DFT results

hexagonal TiRhSn [P6_3/mmc] by DFT-HSE06 => density of states within about 0.2 eV of the Fermi energy 0.424 states/eV per atom
niobium germanium carbide MAX phase, on the lattice of Nb2AuC by DFT-PBEsol => density of states within about 0.2 eV of the Fermi energy 0.495 states/eV per atom
tetragonal FeAu [P4/nmm] by PBEsol+SOC => density of states within about 0.2 eV of the Fermi energy 0.725 states/eV per atom, highest spin magnetic moment among all atomic sites 2.621 Bohr magnetons, magnitude of the largest atomic orbital magnetic moment 0.047 Bohr magnetons [measured: FeAu (P4/mmm): ordered moment 2.5 μB (film, for Fe)]
tetragonal PdNiGe [P4/nmm], +1% uniaxial strain along [001] by rev-vdW-DF2 => density of states within about 0.2 eV of the Fermi energy 0.190 states/eV per atom, strain energy per atom 0.789 meV atom⁻¹, applied uniaxial stress (σ > 0 for tension) 1.798 GPa
trigonal Pd2Ga3 [P-3m1] by DFT-PBEsol => density of states within about 0.2 eV of the Fermi energy 0.279 states/eV per atom, arithmetic mean of the Voigt and Reuss shear moduli 42.33 GPa, E_VRH 113.8 GPa, c11 172.0 GPa, c12 86.75 GPa, c13 91.92 GPa
cubic Sc6SiGeC2 [Fm-3m], -1.6% biaxial strain in the (001) plane by DFT-r2SCAN => density of states within about 0.2 eV of the Fermi energy 0.438 states/eV per atom, strain energy per atom 8.352 meV atom⁻¹, half-trace of the in-plane stress tensor (compression negative) -5.020 GPa
tetragonal ZrNi2P2 [I4/mmm] by DFT-HSE06 => density of states within about 0.2 eV of the Fermi energy 0.175 states/eV per atom
orthorhombic YNi4Ge [Cmmm] by AM05 => density of states within about 0.2 eV of the Fermi energy 0.664 states/eV per atom
orthorhombic ordered W0.5Mo0.5Rh [Pmmm] by LDA (VWN) => density of states within about 0.2 eV of the Fermi energy 0.523 states/eV per atom
monoclinic Co2Fe3 [C2/m], +2.4% biaxial strain in the (001) plane by DFT-PBEsol => density of states within about 0.2 eV of the Fermi energy 0.797 states/eV per atom, spin polarization ratio near the Fermi energy -55.84 %, highest spin magnetic moment among all atomic sites 2.612 Bohr magnetons, strain energy per atom 16.67 meV atom⁻¹, half-trace of the in-plane stress tensor (compression negative) 9.733 GPa
tetragonal SrIrFeB2 [I-4m2] by DFT-PBEsol => density of states within about 0.2 eV of the Fermi energy 0.689 states/eV per atom, spin polarization ratio near the Fermi energy -38.15 %, arithmetic mean of the Voigt and Reuss shear moduli 55.75 GPa, E_VRH 139.8 GPa, c11 211.6 GPa, c12 62.32 GPa
tetragonal VCo2Zn [P4/mmm], +1.5% shear strain between [110] and [001] by DFT (LDA) => density of states within about 0.2 eV of the Fermi energy 1.251 states/eV per atom, average vF 1.601 10⁵ m/s
Y3SbTe2 [P-3m1], on the lattice of In3SbTe2 by DFT-PBEsol => density of states within about 0.2 eV of the Fermi energy 0.485 states/eV per atom, direction-averaged Drude plasma frequency 4.866 eV, ωp (basal plane) 4.920 eV, c-axis Drude plasma frequency 4.756 eV, direction-averaged ρλ 15.51 10⁻¹⁶ Ω m², (ρλ)_ab 15.17 10⁻¹⁶ Ω m²
orthorhombic Sc2Pd2Zn [Immm], on the lattice of Sc2Ni2Zn by MS-PBEl => density of states within about 0.2 eV of the Fermi energy 0.575 states/eV per atom
hexagonal YPd2Al [P6_3/mmc], +1.12% shear strain between [11-20] and [1-100] by r²SCAN+SOC => density of states within about 0.2 eV of the Fermi energy 0.549 states/eV per atom, strain energy per atom 0.213 meV atom⁻¹, shear stress τ 0.357 GPa
orthorhombic Nb2TaC3 [Immm] by DFT-r2SCAN => density of states within about 0.2 eV of the Fermi energy 0.321 states/eV per atom, direction-averaged Drude plasma frequency 7.296 eV, direction-averaged ρλ 7.950 10⁻¹⁶ Ω m²
tetragonal YIr2B2C [I4/mmm] by HSE12 => density of states within about 0.2 eV of the Fermi energy 0.249 states/eV per atom
tetragonal Hf4PtPd [P4/mmm] by rMS-RPBEl => density of states within about 0.2 eV of the Fermi energy 0.539 states/eV per atom
ScZnNiIn [F-43m] by DFT-PBEsol => density of states within about 0.2 eV of the Fermi energy 0.495 states/eV per atom, average vF 4.438 10⁵ m/s, arithmetic mean of the Voigt and Reuss shear moduli 42.48 GPa, E_VRH 112.9 GPa, c11 136.4 GPa, c12 96.95 GPa
orthorhombic Zn2CuAl [Cmmm] by DFT-r2SCAN => density of states within about 0.2 eV of the Fermi energy 0.265 states/eV per atom, average vF 10.71 10⁵ m/s, direction-averaged Drude plasma frequency 8.627 eV, direction-averaged ρλ 8.307 10⁻¹⁶ Ω m²
orthorhombic Ba2Cd2Au4ZnCu [C222] by DFT-HSE06 (remark: doubtful) => density of states within about 0.2 eV of the Fermi energy 0.327 states/eV per atom
Sc3Pd2Ni [P4/mmm], -3% uniaxial strain along [110], other dimensions held by DFT-PBEsol => density of states within about 0.2 eV of the Fermi energy 0.623 states/eV per atom, applied uniaxial stress (σ > 0 for tension) -5.820 GPa
tetragonal PdCo8 [I4/mmm], +3% biaxial strain in the (001) plane by DFT-PBEsol => density of states within about 0.2 eV of the Fermi energy 1.098 states/eV per atom, spin polarization ratio near the Fermi energy -72.07 %, highest spin magnetic moment among all atomic sites 1.749 Bohr magnetons, strain energy per atom 15.36 meV atom⁻¹, half-trace of the in-plane stress tensor (compression negative) 6.626 GPa
Ni2PdSn [Cmcm] by rSCAN => density of states within about 0.2 eV of the Fermi energy 0.484 states/eV per atom